DFT results

We ran DFT (LDA) on PbSnSe2 (R-3m) (remark: doubtful: the k-points may have missed a band edge, or a crossing of bands) and found that its computed minimum direct band gap is 0.412 eV.

We ran PW91 on orthorhombic Hf2N2S (Immm) and found that its computed minimum direct band gap is 2.108 eV.

When trigonal MgZnPI (P3m1) is calculated with r2SCANh, the computed minimum direct band gap is 1.866 eV.

When tetragonal Li2ClF (P4/mmm) is calculated with DFT-PBEsol, the computed minimum direct band gap is 6.420 eV.

When 3R-MoS2 (-1% biaxial strain in the (0001) plane) is calculated with DFT-PBE, the computed minimum direct band gap is 1.891 eV.

When hexagonal Na2SrSnO4 (P-6m2) (+0.8% uniaxial strain along [0001]) is calculated with HSE06@PBE, the computed minimum direct band gap is 2.478 eV.

We ran PBE+D3(BJ) on monoclinic Hg3S2Se (C2) (+2% biaxial strain in the (001) plane) and found that its computed minimum direct band gap is 1.079 eV.

We ran PBE0@PBE on rhombohedral TlBiSeTe (R3m) and found that its computed minimum direct band gap is 0.862 eV.

We ran DFT-HSE06 on orthorhombic Al2AsSb (Pmn2_1) and found that its computed minimum direct band gap is 1.586 eV.

When A-La2O3 (-3% biaxial strain in the (0001) plane, other dimensions held) is calculated with PBE0@PBE (remark: doubtful: the step to a band edge, which was taken from another method's bands, may not hold here), the computed minimum direct band gap is 6.508 eV. As measured, La2O3 (C-form, Ia-3) has an optical gap of 5.6 eV (film, onset of strong absorption, UV absorption edge).

We ran GW (G0W0@PBE) on trigonal LiInO2 (P3m1) (on the lattice of LiGaO2) and found that its computed minimum direct band gap is 1.604 eV.

We ran HSE06@PBE on rhombohedral AlGa3O6 (R3) (+3% biaxial strain in the (0001) plane, other dimensions held) and found that its computed minimum direct band gap is 3.958 eV. Experiment gives Al0.5Ga1.5O3 (alloy, monoclinic beta, C2/m) a band gap of 5.15 eV (film, XPS energy loss onset).

When hexagonal PbFCl (P6_3/mmc) (-1% uniaxial strain along [0001]) is calculated with DFT-HSE06, the computed minimum direct band gap is 4.627 eV. Measurements on unstrained PbFCl (P4/nmm) find an optical gap of 4.59 eV (single crystal, transmission edge).

When ε-InSe (P-6m2) is calculated with r2SCAN+D4, the computed minimum direct band gap is 0.699 eV. Experimentally, it has a band gap of 1.31 eV (4 K, near-band-edge photoluminescence peak).

When monoclinic Li2TaNbO6 (C2) (+1% uniaxial strain along [010]) is calculated with HSE06@PBE, the computed minimum direct band gap is 5.875 eV.

We ran LDA (VWN) on h-ScN (P63/mmc) and found that its computed minimum direct band gap is 1.043 eV. In the lab, ScN (rock-salt, Fm-3m) shows a smallest direct gap of 2.1 eV.